Calculated properties

We ran HISS on a (110)-oriented surface of Nb₂Rh₃Zn (space group P4/mmm) (t_film = 4.1 Å) and found that its theoretical VBM–CBM gap is 0.0 eV.

As measured, PbC2N2S2 (C2/c) has a = 9.613, b = 6.531, c = 8.191 Å (single crystal, 100 K, single-crystal X-ray diffraction, on the paper's own axes). When PbC2N2S2 (space group C2/c) is calculated with DFT-HSE06, the cell parameter a is 9.938 Å, the b is 6.562 Å and the unit cell dimension c is 8.348 Å.

We ran DFT-r2SCAN on a Br(Te) center (7-fold site) in CuAu₂Te₄ (space group C2/m) (1/16 substitution) and found that its density of states within about 0.4 eV of the Fermi energy is 0.461 states/eV per atom.

We ran DFT-HSE06 on Sc₃HfCu₂ (space group P4mm) (remark: doubtful: it includes the strain energy of another functional's geometry) and found that its formation enthalpy is -0.1 eV/atom.